Computed values

At the optB88-vdW level, orthorhombic ZnAs (Pbca, no. 61) shows a theoretical band gap E_g of 0.23 eV. Measurements on ZnAs (Pbca) find a band gap of 0.9 eV (diffuse reflectance). At the PBEsol level, SiS2-type BeBr2 shows a theoretical band gap E_g of 5.17 eV. According to HSE06+D3, stibnite Sb2S3 has a theoretical band gap E_g of 1.68 eV. Experimentally, Sb2S3 (Pnma) has a band gap of 1.7 eV (orthorhombic stibnite, single crystal, optical absorption). According to HSE06, cubic Ti4CdCu3O12 (Im-3, no. 204) has a theoretical band gap E_g of 3.26 eV.